Calculated properties

formula  symmetry  case  theory  calculated band gap Eg [eV]  lab value
BaLi2GeS4  P-421m  -  DFT (LDA)  0.00  BaLi2GeS4 (I-42m): band gap = 3.66 eV (powder)
2H-TaSe2  P63/mmc  -3% uniaxial strain along [11-20], other dimensions held  OFR2  0.00  unstrained TaSe2 (P63/mmc): band gap = 0 eV (a metal, no gap)